| formula | space group | system | method | remark | atomic volume [Å³ per atom] | experiment |
|---|---|---|---|---|---|---|
| SnS2 | Pnnm, orthorhombic | - | DFT-LDA | - | 23.4 | - |
| hexagonal CoS | - | - | r2SCAN meta-GGA | - | 12.3 | volume 12.66 Å³/atom (diffraction) |
| SrNiO3 | P63mc, hexagonal | - | PBEsol+U | - | 11.6 | - |
| Cu5In | P-62m, hexagonal | - | MACE-MPA-0 (machine-learned potential) | - | 13.6 | - |
| MnPd2PtO6 | Cmmm, orthorhombic | ε_biax = -0.75% in the (001) plane | HSE06 hybrid DFT | - | 11.0 | - |
| BaAg2GaGe | I4mm, tetragonal | - | LDA+U | - | 21.6 | - |
| ilmenite-type NiTiO3 | - | -0.5% strain applied along the [0001] axis | rigid-ion Morse (force field) | not the ground state | 10.4 | unstrained NiTiO3 (R-3): volume 10.11 Å³/atom (diffraction) |
| ZrPtIn | P63/mmc, hexagonal | - | MS0 | - | 19.1 | - |
| HfMoSn | I4mm, tetragonal | - | r2SCAN meta-GGA | - | 19.2 | - |
| Rb3NaI8 | Cm, monoclinic | - | vdW-DF3-opt2 | - | 46.8 | - |
| V3Fe | Pm-3n, cubic | ε_biax = -1.5% in the (001) plane | r2SCAN+rVV10 | - | 11.9 | - |
| chalcopyrite CuInS2 | - | at 4.5 gigapascals | PET-MAD-S 1.6 (machine-learned potential) | - | 20.1 | CuInS2 (I-42d) at ambient pressure: volume 21.20 Å³/atom (diffraction) |